Q: What does LDA give for Ga₆P₂As₃Sb (P-4m2) (+3% biaxial strain parallel to (001)) (remark: doubtful: the gap is so narrow that the bands may be crossed or inverted)?
A: The calculated band gap is 0.10 eV.

Task: estimate the PET-OMAD-S+D3(BJ) (machine-learned potential) result for CdI2-type silicon disulfide.
Answer: mean κ_lat (T = 300 K) 31.10 W m-1 K-1, lattice contribution to the thermal conductivity normal to the c axis at 300 K 44.43 W m-1 K-1, phonon thermal conductivity along the c-axis at 300 K 4.444 W m-1 K-1 and average κ_L at 300 K (isotopically pure) 31.68 W m-1 K-1

Task: estimate the LAK result for B₃N₂As (P3m1) (4 GPa).
Answer: cell volume per atom 8.4 Å3/atom

Q: What does HSE06 give for AuPdTi₂La (I4mm)?
A: The lowest optical phonon frequency at Γ (imaginary shown as negative) is 98.14 1/cm.

Task: estimate the r²SCAN+D3(BJ) result for phase III potassium nitrate (+1% biaxial strain parallel to (10-10)).
Answer: average electron effective mass 2.88 m₀

Task: estimate the PET-OMat-S (machine-learned potential) result for ZnCo₂V (P4/mmm) (remark: doubtful: the cell is unstable against strain in DFT).
Answer: polycrystalline shear modulus in the Voigt-Reuss-Hill approximation 57.61 GPa, aggregate Young's modulus Y (VRH) 155.3 GPa, C11 217.7 GPa, C12 174.2 GPa, C13 144.2 GPa and C33 189.9 GPa

Task: estimate the HSE06 result for VSr₃PO₈ (R3m).
Answer: lowest optical phonon frequency at Γ (imaginary shown as negative) -73.47 1/cm

Q: What does PBEsol give for PbGe₇ (I-42m) (remark: without LO-TO splitting)?
A: The highest-frequency Γ mode without LO–TO splitting is 271 1/cm.

Q: What does vdW-DF3-opt2 give for AgBaI₃ (C2/m)?
A: The calculated band gap is 2.52 eV.

Q: What does B1WC give for Al₂BaTe₄ (I422)?
A: The calculated band gap is 2.43 eV.

Q: What does r2SCAN give for wolframite nickel(II) tungstate (+0.75% biaxial strain parallel to (010)) (remark: not the ground state)?
A: The cell volume per atom is 10.7 Å3/atom.
Experiment gives unstrained NiWO4 (P2/c) a volume of 10.65 Å³/atom (diffraction).

Q: What does LDA give for cubic gallium(III) nitride?
A: The cell volume per atom is 11.2 Å3/atom.
Experimentally, GaN (P63mc) has a volume of 11.52 Å³/atom (diffraction).

Q: What does PBEsol give for Hf2IrCo3 (R-3m) (remark: doubtful: it relaxed to a cell whose proportions differ from the given one's by over 8%)?
A: The C13 is 154.3 GPa, the C33 is 383.8 GPa, the C44 is 110.7 GPa, the largest local magnetic moment (spin contribution) is 0.124 μB, the Hill-averaged Poisson ratio is 0.292 and the longitudinal sound speed in the polycrystalline material is 5.125 km/s.

Q: What does MACE-MPA-0 (machine-learned potential) give for V2CrFe (C2) (remark: doubtful: the cell and its end members may not have kept one structure)?
A: The energy relative to the composition-weighted average of VCr and VFe in their Imma forms is 19.21 meV atom⁻¹.

Q: What does PET-OMat-S (machine-learned potential) give for CdMgSe₂ (P4/mmm) (remark: without LO-TO splitting)?
A: The highest-frequency Γ mode without LO–TO splitting is 167 1/cm.

Task: estimate the HSE06 result for Sc₃Si₅ (P-62m).
Answer: C33 190.3 GPa, C44 89.30 GPa, Hill-averaged Poisson ratio 0.189, longitudinal sound speed in the polycrystalline material 7.922 km/s, v_t (polycrystal) 4.905 km/s and Debye characteristic temperature from elastic data 631.0 K

Q: What does r²SCAN+rVV10 give for Ni₂RuFeY₄ (I4/mmm) (-0.75% biaxial strain parallel to (110))?
A: The cell volume per atom is 18.6 Å3/atom.

Q: What does r2SCAN give for CuCs₅Sb₂ (R-3m)?
A: The average electron effective mass is 0.23 m₀.

Q: What does r2SCAN give for Ag₃Sc₂ (I4/mmm) (10 GPa)?
A: The lattice parameter a is 3.396 angstrom, the c lattice constant is 15.21 angstrom, the crystallographic density D_x is 7.827 g/cm³, the mean nearest-neighbour (NN) spacing is 2.827 angstrom, the minimum first-shell coordination distance d_min of Sc is 2.815 angstrom and the d_max from Sc to its first coordination shell is 3.396 angstrom.

Task: estimate the r²SCAN+SOC result for Rb₄Br₂IClF₄ (Amm2).
Answer: calculated band gap 2.31 eV

Q: What does HSE06 give for TaV2N (C2/m)?
A: The cell volume per atom is 12.2 Å3/atom.

Task: estimate the PBEsol result for SnCuAs₂ (I-42d).
Answer: lowest optical phonon frequency at Γ (imaginary shown as negative) 62.68 1/cm

Q: What does HSE06 give for SnZr₆Si (Pm-3)?
A: The near-Fermi-level density of states (DOS, window half-width ≈ 0.4 eV) is 1.029 states/eV per atom, the polycrystalline shear modulus in the Voigt-Reuss-Hill approximation is 43.88 GPa, the aggregate Young's modulus Y (VRH) is 115.8 GPa, the highest Gamma-point phonon wavenumber of the calculated cell is 240.3 1/cm, the energy relative to the composition-weighted average of Zr₃Si and Zr₃Sn in their Pm-3n forms is 17.16 meV atom⁻¹ and the Hill-averaged Poisson ratio is 0.320.

Task: estimate the MACE-MPA-0 (machine-learned potential) result for Hg₄STe₃ (C2/m).
Answer: formation energy -0.02 eV/atom

Q: What does MS1 give for SrH₄O₂BrCl (Cm)?
A: The formation energy is -1.50 eV/atom.

Task: estimate the HSEsol result for β-mercuric sulfide (+1% uniaxial strain parallel to [001]).
Answer: calculated band gap 0.32 eV
As measured, HgS (F-43m) has an optical gap of 0.54 eV (film, absorption edge from transmission and reflection).

Q: What does M11-L give for Sr₃BaS₄ (P4/mmm)?
A: The average electron effective mass is 0.51 m₀.

Q: What does EAM (force field) give for Au₄Ti (I4/m) (+1.6% biaxial strain parallel to (110))?
A: The cell volume per atom is 17.5 Å3/atom.

Task: estimate the PBEsol result for B19 IrMo (Pmma) (+2% biaxial strain parallel to (001), zero out-of-plane strain) (remark: doubtful: differences from other cells or methods may come from unequal k-meshes, smearings or other settings; without LO-TO splitting).
Answer: highest-frequency Γ mode without LO–TO splitting 213 1/cm

Task: estimate the r2SCAN result for Al₂SrC₂ (P-3m1) (-0.5% biaxial strain parallel to (0001)).
Answer: strain energy 0.718 meV atom⁻¹ and mean in-plane normal stress in the tension-positive convention -1.556 GPa

Q: What does PBEsol give for Zn₃Cd₂S₄Se (I-4m2) (remark: without LO-TO splitting)?
A: The highest-frequency Γ mode without LO–TO splitting is 313 1/cm.

Task: estimate the PBEsol result for SnCdCs₂Cl₆ (Fm-3m).
Answer: orientationally averaged effective hole mass (harmonic average) 0.556 m₀, polycrystalline shear modulus in the Voigt-Reuss-Hill approximation 12.31 GPa, aggregate Young's modulus Y (VRH) 32.60 GPa, C11 59.35 GPa and C12 16.72 GPa